Simulation summary

AsPS₃ [P2₁/c, no. 14], 2D slab, 1 layer by PBE+D3(BJ) => VBM depth below vacuum 5.8 eV
BN [F-43m], (110) surface, 10.3 Å film by HSE06@PBE => VBM depth below vacuum 7.6 eV
2H-SnS2 [P-3m1], sheet, 4 layers by rev-vdW-DF2 => VBM depth below vacuum 6.8 eV [experiment: SnS2 (P-3m1): ionisation energy 6.44 eV (single crystal, 300 K, slight surface contamination, possible band bending, XPS)]
dreyerite (bismuth vanadium tetraoxide), (110)-oriented surface, 7.7 Å film by PW91 => VBM depth below vacuum 7.4 eV
In₃Se₂S [Cm, no. 8], 2D slab, 2 layers by PBE+D3(BJ) (remark: doubtful) => VBM depth below vacuum 5.7 eV
rhombohedral moly disulfide, 2D slab, 1 layer by revPBE => VBM depth below vacuum 5.8 eV [experiment: MoS2 (2H monolayer, P63/mmc): ionisation energy 6.02 eV (monolayer, UPS)]
LaYO₃ (lanthanum yttriate) [P3m1, no. 156], (112̄0)-oriented surface, 7.6 Å film by HSE06@PBE => VBM depth below vacuum 5.3 eV
BeGeAs₂ [R3m, no. 160], (112̄0)-oriented surface, 3.8 Å film by DFT-PBEsol => VBM depth below vacuum 5.4 eV
Cu2GaAlO4 [P-3m1], (10-10) surface, 7.6 Å film by DFT (LDA) => VBM depth below vacuum 5.3 eV
Ag₄GeCS₆ [Cm, no. 8], (010)-oriented surface, 11.8 Å film by DFT-PBE => VBM depth below vacuum 5.5 eV
Al₄P₃As [R3m, no. 160], (112̄0)-oriented surface, 9.8 Å film by PBE+D3(BJ) => VBM depth below vacuum 5.6 eV
chalcopyrite silver gallium disulfide [I4̄2d, no. 122], (110)-oriented surface, 4.0 Å film by DFT (LDA) => VBM depth below vacuum 6.5 eV
ε-indium(II) selenide, 2D slab, 2 layers by DFT (LDA) => VBM depth below vacuum 5.7 eV
C, P substituting for C in a sheet, 12.5% P by revTPSS => VBM depth below vacuum 4.5 eV
AlN [F-43m], (110) surface, 13.8 Å film by DFT (LDA) => VBM depth below vacuum 5.9 eV [experiment: AlN (P63mc): ionisation energy 9.5 eV (air-exposed epitaxial film, unchanged after sputter and anneal, synchrotron ARUPS)]
MgO (magnesium monoxide) [Fm3̄m, no. 225], (001)-oriented surface, 6.3 Å film by HSE06@PBE => VBM depth below vacuum 6.5 eV [experiment: MgO (Fm-3m): ionisation energy 6.7 eV (MIES)]
SiGe [Pmma, no. 51], (100)-oriented surface, 5.9 Å film, hydrogen-capped by DFT-PBE => VBM depth below vacuum 4.8 eV
Pb3SSeTe [P3m1], (11-20) surface, 8.7 Å film by DFT-PBE => VBM depth below vacuum 4.7 eV
Hf₂Zr₂S₅Se₃, 2D slab by DFT-PBEsol => VBM depth below vacuum 5.8 eV
SnGeN2 [Ima2], (010) surface, 3.8 Å film by DFT-PBEsol => VBM depth below vacuum 5.0 eV
zinc blende magnesium selenide, (110)-oriented surface, 10.5 Å film by HSE06@PBE => VBM depth below vacuum 6.8 eV
CaMgF₄ [Cmmm, no. 65], (010)-oriented surface, 7.1 Å film by DFT-PBEsol => VBM depth below vacuum 8.5 eV
LiAgTa₂Te₆ [C2/m, no. 12], (010)-oriented surface, 5.5 Å film by DFT-PBE => VBM depth below vacuum 4.5 eV
Al₃P₂As [I4̄m2, no. 119], (100)-oriented surface, 7.9 Å film by HSE06@PBE => VBM depth below vacuum 6.0 eV